First-principles data

Compound  Space group  System  measured  Method  Result
AlScInN3  P3m1  -  -  PBE  a-axis lattice constant 3.151 Å; cell parameter along the c axis 7.690 Å
TiSSe  -  free-standing 2D crystal  -  PBEsol  a-axis lattice constant 3.407 Å; separation of the outermost nuclei along the surface normal 2.975 Å
TiTa2NbC4  P2/m  Hf substituting for Ta (site 2 of 2), 25% Hf  -  PBE  a-axis lattice constant 5.465 Å; lattice parameter b 3.161 Å; cell parameter along the c axis 5.478 Å; doped-site bond distance d_avg, averaged over the 6 nearest neighbours 2.255 Å; volume change per atom 1.386 %
InGaSSe  R3m  I_Se, 1/7 substitution  -  PBE+D3(BJ)  a-axis lattice constant 3.858 Å; cell parameter along the c axis 24.05 Å; doped-site bond distance d_avg, averaged over the 3 nearest neighbours 2.825 Å; volume change per atom 2.254 %
ordered Ta0.25Nb0.75N  P-6m2  Mo_Ta, 1/4 substitution  -  PBE  a-axis lattice constant 2.953 Å; cell parameter along the c axis 11.52 Å; doped-site bond distance d_avg, averaged over the 6 nearest neighbours 2.217 Å; volume change per atom -0.494 %
Hf2NbN3  P-3m1  -  -  PBE  a-axis lattice constant 3.188 Å; cell parameter along the c axis 7.756 Å; mass per unit volume 11.96 g/cm^3; mean nearest-neighbor separation 2.233 Å; shortest interatomic distance 2.216 Å
Sr3Ti2SnO9  P4/mmm  N_O (site 1 of 4), 1/18 substitution  -  PBE  a-axis lattice constant 4.010 Å; cell parameter along the c axis 12.01 Å; doped-site bond distance d_avg, averaged over the 2 nearest neighbours 2.026 Å; volume change per atom 0.711 %
WCu  P4/nmm  -  -  PBE  a-axis lattice constant 3.213 Å; cell parameter along the c axis 5.577 Å; mass per unit volume 14.27 g/cm^3; mean nearest-neighbor separation 2.599 Å; avg. distance from W to its 14 NNs 2.855 Å
Zr3CN  R3c  S_C, x_S = 12.5%  -  PBEsol  a-axis lattice constant 5.691 Å; cell parameter along the c axis 15.88 Å; doped-site bond distance d_avg, averaged over the 6 nearest neighbours 2.455 Å; volume change per atom 1.710 %
Hf3Zr3CN5  Cm  -  -  PBE  a-axis lattice constant 12.27 Å; lattice parameter b 3.189 Å; cell parameter along the c axis 7.793 Å
ordered AlSe0.5S0.5  Pmn2_1  -  -  PBE  a-axis lattice constant 3.750 Å; lattice parameter b 5.807 Å; cell parameter along the c axis 9.372 Å; mass per unit volume 2.685 g/cm^3; mean nearest-neighbor separation 2.357 Å; shortest interatomic distance 2.328 Å
NaGe5  P-42_1m  In_Ge (7-fold site), x_In = 10%  -  r2SCAN  a-axis lattice constant 5.652 Å; cell parameter along the c axis 8.124 Å; doped-site bond distance d_avg, averaged over the 7 nearest neighbours 2.935 Å; volume change per atom 4.742 %
BiSbSe2Te  R3m  -  a = 4.16, c = 29.41 Å (powder XRD of crushed crystals)  r2SCAN+D3(BJ)  a-axis lattice constant 4.171 Å; cell parameter along the c axis 29.75 Å
Hf2Ti3CN4  R-3m  -  -  r2SCAN  a-axis lattice constant 3.112 Å; cell parameter along the c axis 37.68 Å
GeSiS2Se2  P1  Te substituting for Se, 1 in 12  -  PBE  a-axis lattice constant 5.770 Å; lattice parameter b 6.044 Å; cell parameter along the c axis 6.193 Å; doped-site bond distance d_avg, averaged over the 2 nearest neighbours 2.546 Å; volume change per atom 1.367 %
platinum dibismuthide  I4/mmm  -  PtBi2 (pyrite, Pa-3): density = 13.526 g/cm³ (298 K)  PBEsol  a-axis lattice constant 3.391 Å; cell parameter along the c axis 12.66 Å; mass per unit volume 13.98 g/cm^3; mean nearest-neighbor separation 2.956 Å; shortest interatomic distance 2.956 Å